Calculations on Pt2Mo(001) surface [Immm] (4.2 Å film) with SevenNet-l3i5 (machine-learned potential) yield a surface energy of 2.13 J m-2.

With GGA-PBE, we obtain for the (11-20) surface of AgBiS2 [R-3m] (4.0 Å film) (remark: doubtful: it includes the strain energy of another functional's geometry) a surface energy of 0.24 J m-2.

Calculations on neutral antisite Si on the C sublattice in Si7C [P-43m] (32-atom cell) with GFN1-xTB (tight binding) yield a DOS within ~0.4 eV of E_F of 0.157 states/eV per atom.

Calculations on 2H-Si0.5Ge0.5(10-10) surface (13.5 Å film, hydrogen-capped) with GGA-PBEsol yield an electron affinity (EA) of 3.69 eV.

With AM05, we obtain for Ga substituting for Cd in Li2AuCd [Fm-3m] (1 in 8) (remark: doubtful: it includes the strain energy of another functional's geometry) a substitution energy of 0.03 eV.

Calculations on ordered GaAs0.8Sb0.2(100) surface [Imm2] (4.1 Å film) with GGA-PBEsol yield an electron affinity (EA) of 3.80 eV.

With r2SCAN+D4, we obtain for a 2D slab of ordered AlSe0.5S0.5 [R3m] (3 layers) an ionization potential of 5.92 eV.

With r2SCAN+D3(BJ), we obtain for PAsO4 [Pnma] a theoretical largest gap near E_F of 5.467 eV and a theoretical highest occupied to lowest unoccupied eigenvalue gap of 5.467 eV.

With GGA-PBEsol, we obtain for BiSb(11-20) surface [R3m] (6.7 Å film) an electron affinity (EA) of 4.37 eV.

With RPBE, we obtain for NaCl-type LiI(110) surface (8.4 Å film) an electron affinity (EA) of 2.05 eV. When LiI (Fm-3m) is measured, the electron affinity is 1.4 eV.

Calculations on Mg5ZnCdSe7 [Imm2] with r²SCAN yield a mass density of 4.907 g cm⁻³, a mean nearest-neighbor separation of 2.712 angstrom, a lattice parameter a of 3.870 angstrom, a lattice constant b of 5.490 angstrom, a cell parameter along the c axis of 27.14 angstrom and a mean Zn–neighbor distance (6 nearest neighbors) of 2.694 angstrom.

Calculations on In substituting for Al in CoAlO3 [R-3] (1 in 8) with r²SCAN (remark: doubtful: it includes the strain energy of another functional's geometry) yield a substitution energy of 5.01 eV.

With PBE+D3, we obtain for chalcopyrite GaCuSe2(110) surface [I-42d] (8.0 Å film) an ionization potential of 5.15 eV.

With HSE, we obtain for the (001) surface of In2WO6 [P42/mnm] (14.5 Å film) an ionization potential of 5.60 eV.

Calculations on a 2D slab of BN [Fmm2] (2 layers) with HSE03 yield a theoretical smallest valence-to-conduction band gap at the same k-point of 5.487 eV. Experimentally, BN (hexagonal (h-BN), P63/mmc) has a smallest direct gap of 6.4 eV (film, 300 K, photocurrent spectroscopy).

With SevenNet-0 (machine-learned potential), we obtain for a neutral Ta vacancy in TaSbO5 [C2/m] (28-atom cell, from the pure elements) a defect formation energy of 16.40 eV.

With WC, we obtain for ReMnHg2O6 [Fm-3m] (remark: not the ground state) a magnetic moment of 0.40 μB per atom.

With rev-vdW-DF2, we obtain for a 2D slab of BiAgPCl [R3m] (1 layer) (remark: doubtful) an electron affinity (EA) of 3.89 eV.

With GGA-PBE, we obtain for TaW(100) surface [Cmmm] (12.8 Å film) an E_vac − E_F of 4.00 eV.

With AM05, we obtain for Ca2Cs5As3 [I4/mmm] a V/N of 38.6 Å³ per atom.

With rev-vdW-DF2, we obtain for a neutral Ti vacancy in B19 PtTi (32-atom cell, Ti-rich) (remark: doubtful: it includes the strain energy of another functional's geometry) a defect formation energy of 2.43 eV.

With PBE+rVV10L, we obtain for a 2D slab of beta-PbO [Pbcm] (1 layer) an ionization potential of 4.78 eV.

Calculations on tetragonal LaC2(001) surface (19.6 Å film) with GGA-PBEsol yield a surface energy of 0.91 J m-2.

Calculations on a neutral Zr self-interstitial in Zr3Te2S [R32] (24-atom cell) with GGA-PBEsol yield a theoretical highest occupied to lowest unoccupied eigenvalue gap of 0.000 eV.